LAK gives tetragonal SrMg$_2$Sn$_2$ (I4/mmm) (-1.2% uniaxial strain parallel to [110]) a cell volume per atom of 29 Å3/atom.
Experimentally, unstrained GaTe (C2/m) has a volume of 29.94 Å³/atom (diffraction). rVV10 gives hexagonal gallium telluride (+1.2% uniaxial strain parallel to [1-100]) a cell volume per atom of 32 Å3/atom.